HSE06 run on BaLa4Si3O13 in P63, temperature: 300 finished: lattice thermal conductivity along c at 300 K by the Boltzmann equation in HSE06 = 1.37 W/(m K)
PBEsol, with HSE06's band energies run on tetragonal MgBe3Se4 in P-4m2, carriers: holes finished: acoustic phonons' share of the holes' resistance, to the nearest 5% = 5 %, holes' density-of-states mass on HSE06's bands = 0.79 mₑ
r²SCAN run on orthorhombic Cs2LiPO4 in Cmc21 finished: electronic permittivity = 2.65, lowest optical vibration at Γ = 46 cm⁻¹, highest vibration at Γ, with the longitudinal shift = 1065 cm⁻¹
r²SCAN run on tetragonal Fe3Co3Rh2 in P4/mmm, (103) slab finished: surface energy = 2.4 J/m2
r²SCAN run on tetragonal AgZn3 in P-4m2, (001) slab finished: surface energy = 1.0 J/m2
r2SCAN's bands fitted to HSE06's (with spin-orbit coupling) run on orthorhombic CsInSb4 in Pnma, temperature: 600, bands: hse06, carriers: electrons, doping: 19 finished: band gap of the bands used, in HSE06 with spin-orbit coupling = 0.62 eV
r²SCAN run on trigonal Hg2TaNbO6 in P3 finished: calculated Kane energy of the transition across the least direct gap = 3.59 eV
r²SCAN run on Ac2O3 in Pnma finished: calculated band gap = 3.0 eV
Boltzmann equation in PET-MAD, on a structure that the potential relaxed and DFT didn't run on tetragonal LiCu2VO4 in I-42m, temperature: 300 finished: mean width of the phonons, as a share of their frequency, at 300 K by the Boltzmann equation in a learned potential = 47.99 %
r²SCAN run on rock-salt yttrium monosulfide in Fm-3m finished: volume = 21 Å³/atom [expt.: volume 20.65 Å³/atom (diffraction)]
r²SCAN run on trigonal CaScTe2 in P-3m1 finished: volume = 29 Å³/atom
HSE06+D3 run on orthorhombic WMo2Se2S4 in Cmcm finished: formation energy = -0.9 eV/atom